## anti-CdCl2-type Y2C
DFT (r2SCAN) results
average volume per atom: 23.2 Å3/atom
experiment: volume 22.71 Å³/atom (diffraction)

## B1 ZrN, at 10 GPa
DFT (PBEsol) results
average volume per atom: 11.4 Å3/atom
experiment: ZrN (Fm-3m) at ambient pressure: volume 11.99 Å³/atom (diffraction)

## SrBi2O6 (P-31m, #162)
DFT (PBEsol) results
average volume per atom: 16.0 Å3/atom
experiment: volume 15.77 Å³/atom (diffraction)

## L21 ScNi2In
DFT (PBEsol) results
average volume per atom: 14.8 Å3/atom

## otavite (CdCO3) (R-3c), at 12 GPa
DFT (PBEsol) results
average volume per atom: 10.4 Å3/atom
experiment: CdCO3 (R-3c) at ambient pressure: volume 11.39 Å³/atom (diffraction)

## CsCl-type RuSi (Pm-3m)
DFT (r2SCAN) results
average volume per atom: 12.3 Å3/atom

## A15 V3Si (Pm-3n, #223), at 3 GPa
PET-OMat-S (machine-learned potential) results
average volume per atom: 12.8 Å3/atom
experiment: V3Si (Pm-3n) at ambient pressure: volume 13.03 Å³/atom (diffraction)

## LiPd7 (Fm-3m, #225)
GFN1-xTB (tight binding) results
average volume per atom: 15.3 Å3/atom

## MgZnO2 (R3m, #160), +2.25% [11-20] uniaxial strain
rigid-ion Morse (force field) results
average volume per atom: 11.9 Å3/atom

## nitratine (NaNO3) (R-3c, #167), at 2.5 GPa
DFT (r2SCAN) results
average volume per atom: 11.3 Å3/atom
experiment: NaNO3 (R-3c) at ambient pressure: volume 12.48 Å³/atom (293 K, diffraction)

## D022 NbAl3
DFT-LDA results
average volume per atom: 15.3 Å3/atom

## perovskite KMgF3
DFT (PBEsol) results
average volume per atom: 12.7 Å3/atom
experiment: volume 12.67 Å³/atom (diffraction)